First-principles data

crystal; symmetry; system; experimental value; method; remark; result
tetragonal potassium gallium bromide K4GaBr5; No. 79; -; -; DFT (PBEsol); -; atomic volume 34.0 Å3/atom
hexagonal molybdenum dinitride; No. 194; at p = 7.5 GPa; -; WC; -; calculated minimum direct band gap 1.349 eV
orthorhombic Co-Pt-Cu compound CoPt2Cu3; No. 63; -; -; DFT (PBEsol); -; magnetization M 0.26 μB/atom
tetragonal Zr-Au-Al compound ZrAuAl2; No. 123; using the ZrAuGa2 cell parameters; -; DFT (r2SCAN); -; "phonon-limited in-plane resistivity ρ_ab at 300 K 17.00 μΩ·cm; c-axis resistivity due to electron-phonon scattering at 300 K 14.20 μΩ·cm; electron-phonon coupling strength λ 0.360; mean free path l_e of conduction electrons at 300 K 9.245 nm"
trigonal cadmium zinc selenide Cd2ZnSe3; No. 156; -; Cd2ZnSe3 (alloy, P63mc): band gap 1.99 eV (295 K, photoluminescence); hybrid DFT (HSE06); -; calculated minimum direct band gap 1.623 eV
monoclinic MgSr2TeO6; No. 12; -; -; DFT (LDA); doubtful: it includes the strain energy of another functional's geometry; formation enthalpy -2.71 eV per atom
ZnScSe2; P4/mmm; on the lattice of MgScSe2; -; hybrid DFT (HSE06); -; "electronic DOS in a window of about ±0.2 eV centered on the Fermi energy 0.339 states/eV per atom; average electron speed at the Fermi level 7.660 10⁵ m/s"
triclinic Zr-Ta compound Zr4Ta; No. 2; -; -; rev-vdW-DF2; -; electronic DOS in a window of about ±0.4 eV centered on the Fermi energy 1.562 states/eV per atom
hexagonal strontia; No. 194; -; "SrO (Fm-3m): thermal conductivity 10 W/(m K) (300 K); SrO (rocksalt, Fm-3m): thermal conductivity 0.12 W/(cm K) (298 K)"; DFT (PBEsol); -; "lowest Γ-point phonon frequency excluding acoustic modes (imaginary reported as negative) 124.7 cm^-1; κ_l,avg (300 K) 20.91 W m-1 K-1; phonon thermal conductivity perpendicular to the c-axis at 300 K 16.47 W m-1 K-1; c-axis κ_lat at 300 K 29.79 W m-1 K-1; lattice thermal conductivity (κ_xx + κ_yy + κ_zz)/3 at 300 K with one isotope per element 21.01 W m-1 K-1"
cubic ordered VW0.5Mo0.5; No. 225; at p = 3 GPa; -; LDA (VWN); -; "electronic DOS in a window of about ±0.2 eV centered on the Fermi energy 0.703 states/eV per atom; average electron speed at the Fermi level 6.403 10⁵ m/s"
cubic LuBa2PO6; No. 225; +0.8% equibiaxial strain in (001); -; DFT (r2SCAN); -; low-frequency dielectric constant 21.8
tetragonal ordered Sn0.5Si0.5O2; No. 82; at p = 5 GPa; -; DSH; -; calculated minimum direct band gap 7.344 eV
rhombohedral zirconium titanium telluride Zr2TiTe6; No. 148; -; -; mBEEF; -; electronic DOS in a window of about ±0.2 eV centered on the Fermi energy 0.330 states/eV per atom
orthorhombic zirconium niobium tin germanide Zr2Nb2SnGe; No. 63; -; -; PET-OMat-S (machine-learned potential); doubtful: the cell and its end members may not have kept one structure; excess enthalpy over a mechanical mixture of I4/mmm ZrNbSn and I4/mmm ZrNbGe 32.22 meV atom⁻¹
Rb2BiSbO4; C2; -; -; MACE-MPA-0 (machine-learned potential); -; "v_t (polycrystal) 1.582 km/s; Debye temperature from elastic constants 184.9 K"
Rb2CrF4; I4/mmm; -; -; r²SCAN+rVV10; -; "electronic DOS in a window of about ±0.2 eV centered on the Fermi energy 0.115 states/eV per atom; spin polarization around the Fermi energy 100 %; maximum atom-resolved spin moment 3.343 Bohr magnetons"